Benchmark for BaRh2Ge4S6 (Pbca)

Volume. Calculations give 19.76 Å³/atom with r²SCAN+rVV10, 19.21 Å³/atom with HSEsol and 20.03 Å³/atom with r²SCAN. Experiment gives 19.70 Å³/atom (293 K, diffraction).